DFT results

With PBE, we obtain for β-AlGaO3 (C2/m) a bulk modulus of 169 GPa.
Calculations on Na3Ag5Se4 (P-43m) with PET-MAD-S 1.6 (machine-learned potential) yield a bulk modulus of 44 GPa.
Calculations on NaLiNb2O6 (R3) with PET-OMat-S (machine-learned potential) yield a bulk modulus of 74 GPa.
With MACE-MPA-0 (machine-learned potential), we obtain for ordered HgS0.5Se0.5 (Pmn2_1) a bulk modulus of 43 GPa.
With r2SCAN, we obtain for scandium tantalate (Pc) a bulk modulus of 169 GPa.
With PET-OMAD-S (machine-learned potential), we obtain for NaHg2SI (P4/mmm) a bulk modulus of 26 GPa.
With PBE+D3(BJ), we obtain for ordered Ge0.5Si0.5P (Cm) a bulk modulus of 40 GPa.
Calculations on BiSi2TaO8 (I-4m2) with PBE yield a bulk modulus of 186 GPa.
When AlNi3 (Pm-3m) is measured, the bulk modulus is 171 GPa. Calculations on L12 AlNi3 with EAM (force field) yield a bulk modulus of 185 GPa.
Calculations on MoGeSi (Cmcm) with SevenNet-0 (machine-learned potential) yield a bulk modulus of 163 GPa.
With rigid-ion Morse (force field), we obtain for MgZnScAl3O8 (R3m) a bulk modulus of 202 GPa.
Calculations on Ge7Si5 (R3) with GFN1-xTB (tight binding) yield a bulk modulus of 75 GPa.
Experiment gives FeCoNi (alloy, Fm-3m) a bulk modulus of 177 GPa (from single-crystal sound velocities). Calculations on FeCoNi (I4mm) with PBEsol yield a bulk modulus of 210 GPa.
Calculations on Ta2NbWMo2 (Cmm2) with PBEsol yield a bulk modulus of 245 GPa.
With rigid-ion Morse (force field), we obtain for Mg4ZnO5 (I4/mmm) a bulk modulus of 172 GPa.
Calculations on InGaO3 (R3c) with PBEsol yield a bulk modulus of 175 GPa.
With PBEsol, we obtain for Ga2AsBr (Pmn2_1) a bulk modulus of 28 GPa.
Calculations on β-MgCl2 (P-3m1) with SevenNet-0+D3(BJ) (machine-learned potential) yield a bulk modulus of 19 GPa.
Calculations on Sc3In4GaBAl3N12 (P3) with PBEsol yield a bulk modulus of 165 GPa.
With SevenNet-l3i5 (machine-learned potential), we obtain for SrEuTi2O6 (Fm-3m) a bulk modulus of 172 GPa.
Calculations on ordered Ta0.5Nb0.5P (Pc) with MACE-MPA-0 (machine-learned potential) yield a bulk modulus of 214 GPa.
With rVV10, we obtain for AsSbS3 (C2/m) a bulk modulus of 25 GPa.
With MACE-MPA-0 (machine-learned potential), we obtain for ordered Sn0.75Si0.25O2 (P2) a bulk modulus of 201 GPa.
With MACE-MPA-0+D3(BJ) (machine-learned potential), we obtain for In2Al5Ga3N10 (Pm) a bulk modulus of 231 GPa.
Measurements on PbSe (Fm-3m) find a bulk modulus of 47.9 GPa (rock salt, 298 K, high-pressure neutron powder diffraction). With PBE, we obtain for rock-salt lead selenide (Fm-3m) a bulk modulus of 46 GPa.
With MACE-MPA-0 (machine-learned potential), we obtain for Sn3Ge3P8 (P-6) a bulk modulus of 28 GPa.
With EAM (force field), we obtain for CoPt2Cu (Pmmm) a bulk modulus of 215 GPa.
With MACE-MPA-0 (machine-learned potential), we obtain for ordered HgSe0.2Te0.8 (Cm) a bulk modulus of 37 GPa.
In experiments on NiAl (Pm-3m), the bulk modulus is 158 GPa. Calculations on B2 nickel monoaluminide (Pm-3m) with PBEsol yield a bulk modulus of 174 GPa.
As measured, GaSb (F-43m) has a bulk modulus of 56.3 GPa (zincblende). With MACE-MPA-0 (machine-learned potential), we obtain for gallium antimonide a bulk modulus of 49 GPa.
Calculations on Mg3CdMnZnO6 (Cm) with PET-OMat-S (machine-learned potential) yield a bulk modulus of 109 GPa.
Calculations on TiNbSi4 (F222) with PET-OMAD-S (machine-learned potential) yield a bulk modulus of 149 GPa.